[DD-PBE0] wurtz-stannite Ag2CdSiS4: calculated widest gap near the Fermi level = 2.335 eV, calculated gap between filled and empty levels = 2.335 eV [measured: band gap 2.56 eV (powder, diffuse reflectance)]
[vdW-DF-cx] MnIr5, (010) thin film, about 11 Å thick, with Rh for the outermost Ir: density of states within about 0.2 eV of the Fermi level = 1.085 states/eV per atom, spin polarisation near the Fermi level = 19.23 %, largest spin moment on one atom = 2.333 μB
[HSE06 hybrid DFT] NiCuIn3 [P3m1]: density of states within about 0.4 eV of the Fermi level = 0.198 states/eV per atom
[r2SCAN meta-GGA] MgGa2SnN4 [No. 121], Ge substitutional on Sn, 1 in 4: substitution energy = -0.93 eV